With r2SCAN, we obtain for Co3Ge2 (R-3m) a lowest zone-center optical phonon frequency (negative if imaginary) of 104.9 1/cm. Calculations on tetragonal Cu2Co2PtNi (P4/mmm) (biaxially strained by -0.5% in the (001) plane) with SevenNet-l3i5 (machine-learned potential) yield a lowest zone-center optical phonon frequency (negative if imaginary) of 75.28 1/cm. With PBEsol, we obtain for PdPtAuCu2 (Cm) a lowest zone-center optical phonon frequency (negative if imaginary) of 100.1 1/cm. Calculations on trigonal Y3PBi2 (P-3m1) with MACE-MPA-0 (machine-learned potential) yield a lowest zone-center optical phonon frequency (negative if imaginary) of 68.62 1/cm. With r2SCAN, we obtain for trigonal Ba2SrS3 (P-3m1) a lowest zone-center optical phonon frequency (negative if imaginary) of 66.64 1/cm, a lattice thermal conductivity at 300 K, averaged over x, y and z of 4.616 W/m·K, an in-plane (⊥ c) lattice thermal conductivity at 300 K of 4.480 W/m·K, a c-axis component of the lattice thermal conductivity tensor at 300 K of 4.888 W/m·K and an isotropic average of the lattice thermal conductivity tensor at 300 K in the absence of isotopic disorder of 4.636 W/m·K. Calculations on tetragonal bismuth oxyselenide (I4/mmm) (biaxially strained by -1.5% in the (110) plane) with r2SCAN yield a lowest zone-center optical phonon frequency (negative if imaginary) of 30.29 1/cm, a lattice thermal conductivity at 300 K, averaged over x, y and z of 2.467 W/m·K, an in-plane (⊥ c) lattice thermal conductivity at 300 K of 3.009 W/m·K, a c-axis component of the lattice thermal conductivity tensor at 300 K of 1.382 W/m·K and an isotropic average of the lattice thermal conductivity tensor at 300 K in the absence of isotopic disorder of 2.480 W/m·K. When unstrained Bi2O2Se (I4/mmm) is measured, the thermal conductivity is 1 W/(m K) (polycrystal, 295 K, measured total). When unstrained Bi2O2Se (I4/mmm) is measured, the thermal conductivity is 1.74 W/(m K) (single crystal, in the basal plane, 300 K, frequency-domain thermoreflectance) and the thermal conductivity is 0.92 W/(m K) (single crystal, along c, 300 K, frequency-domain thermoreflectance). Calculations on trigonal ZrWS2Te2 (P3m1) with rVV10 yield a lowest zone-center optical phonon frequency (negative if imaginary) of 20.32 1/cm. Calculations on tetragonal cesium tellurate (I-42m) (same cell size and shape as Rb2TeO4) with PBEsol yield a lowest zone-center optical phonon frequency (negative if imaginary) of -51.60 1/cm, a mean high-frequency relative permittivity of 2.361, a long-wavelength refractive index n∞ averaged over polarisation directions of 1.536 and a birefringence (ne − no) of -0.016. Calculations on rhombohedral ordered In0.75Ga0.25Se0.5S0.5 (R3m) (-1.5% [11-20] uniaxial strain) with HSE06+D3(BJ) yield a lowest zone-center optical phonon frequency (negative if imaginary) of 22.52 1/cm. With MACE-MPA-0+D3(BJ) (machine-learned potential), we obtain for hexagonal C6N6O3 (P63/m) a lowest zone-center optical phonon frequency (negative if imaginary) of 50.29 1/cm. With MACE-MPA-0 (machine-learned potential), we obtain for LaYBi2 (R-3m) (+1% biaxial strain in the (10-10) plane) a lowest zone-center optical phonon frequency (negative if imaginary) of 77.23 1/cm. With PET-OMAD-S (machine-learned potential), we obtain for rhombohedral manganese metal (R-3m) (biaxially strained by +2% in the (0001) plane) a lowest zone-center optical phonon frequency (negative if imaginary) of 97.80 1/cm. With r2SCAN, we obtain for Mg2Cd2STe3 (Cm) (-3.6% biaxial strain in the (001) plane, other dimensions held) a lowest zone-center optical phonon frequency (negative if imaginary) of 25.90 1/cm, a mean high-frequency relative permittivity of 5.802 and a long-wavelength refractive index n∞ averaged over polarisation directions of 2.409. With PET-OMat-S (machine-learned potential), we obtain for YInSc2Te2 (P4mm) (-0.8% biaxial strain in the (001) plane) a lowest zone-center optical phonon frequency (negative if imaginary) of 28.34 1/cm. With BLYP, we obtain for BaPtZn (P-6m2) a lowest zone-center optical phonon frequency (negative if imaginary) of 67.86 1/cm. With PBEsol, we obtain for rhombohedral Al5N2P2Sb (R3m) (under uniaxial strain of +2.25% in the [11-20] direction, other dimensions fixed) a lowest zone-center optical phonon frequency (negative if imaginary) of 44.15 1/cm. With HSE06, we obtain for tetragonal BaPb2MgO (P4/mmm) a lowest zone-center optical phonon frequency (negative if imaginary) of -165.8 1/cm. With PBEsol, we obtain for rhombohedral GaAl2BP4 (R3m) a lowest zone-center optical phonon frequency (negative if imaginary) of 73.78 1/cm. With GFN1-xTB (tight binding), we obtain for HfIn3N4 (Pm-3m) (-0.8% biaxial strain in the (110) plane) a lowest zone-center optical phonon frequency (negative if imaginary) of -199.9 1/cm. Calculations on L12 trinickel aluminide (biaxially strained by +3.6% in the (110) plane) with SOGGA yield a lowest zone-center optical phonon frequency (negative if imaginary) of 188.7 1/cm. Calculations on monoclinic CsAlSe3 (Cc) (biaxially strained by -0.8% in the (001) plane) with PET-OMAD-S (machine-learned potential) yield a lowest zone-center optical phonon frequency (negative if imaginary) of 24.95 1/cm. Calculations on tetragonal tetraiodosilane (I-42m) with HSE06+D3 yield a lowest zone-center optical phonon frequency (negative if imaginary) of 21.57 1/cm. With PET-MAD-S 1.6 (machine-learned potential), we obtain for cubic Zn4PbGeO8 (F-43m) a lowest zone-center optical phonon frequency (negative if imaginary) of 88.10 1/cm. Calculations on ZnSbP (I212121) with MACE-MPA-0 (machine-learned potential) yield a lowest zone-center optical phonon frequency (negative if imaginary) of 45.58 1/cm. Calculations on monoclinic SbAlPAs (Cc) (same cell size and shape as TlAlPAs) with r2SCAN yield a lowest zone-center optical phonon frequency (negative if imaginary) of 16.31 1/cm. With r2SCAN, we obtain for tetragonal CdZnGeSe4 (I-4) (-1.2% [100] uniaxial strain) a lowest zone-center optical phonon frequency (negative if imaginary) of 63.30 1/cm, a mean high-frequency relative permittivity of 6.949 and a long-wavelength refractive index n∞ averaged over polarisation directions of 2.636. Calculations on orthorhombic YNiB2 (Amm2) (under uniaxial strain of +2.25% in the [100] direction, other dimensions fixed) with PBEsol yield a lowest zone-center optical phonon frequency (negative if imaginary) of 140.3 1/cm. Calculations on monoclinic LiCuGa2Se2S2 (C2) (biaxially strained by -1.2% in the (010) plane) with PBEsol yield a lowest zone-center optical phonon frequency (negative if imaginary) of 70.34 1/cm. With PBEsol, we obtain for tetragonal Ba2V2Se2OF2 (I4/mmm) (remark: not the ground state; doubtful: it relaxed to a cell whose proportions differ from the given one's by over 8%) a lowest zone-center optical phonon frequency (negative if imaginary) of 80.38 1/cm. With PBEsol, we obtain for TiSi2C3 (I-4m2) a lowest zone-center optical phonon frequency (negative if imaginary) of 209.3 1/cm. Calculations on TiNbAu (P4/nmm) (at 16 GPa) with r2SCAN yield a lowest zone-center optical phonon frequency (negative if imaginary) of 90.07 1/cm. Calculations on Fe3Al (Fm-3m) with AM05 yield a lowest zone-center optical phonon frequency (negative if imaginary) of 231.4 1/cm.